Calculated properties

- Sc2TiO5 (space group C2/m): r2SCAN+U total magnetic moment per atom 0.00 μ_B/atom
- Y3Rh2Sb3 (space group Cmcm): r²SCAN formation energy -1.08 eV atom⁻¹
- TbTiVN4 (space group Pna21): r2SCAN+rVV10 density ρ 5.74 g/cc, formation energy ΔEcp relative to the most competing phases 24 meV/atom
- palladium selenite (space group P21/m): HSE calculated E_gap 2.74 eV [observed: PdSeO3 (P21/m): optical gap = 2.71 eV (nanostructure, 2 layers, UV-vis absorption)]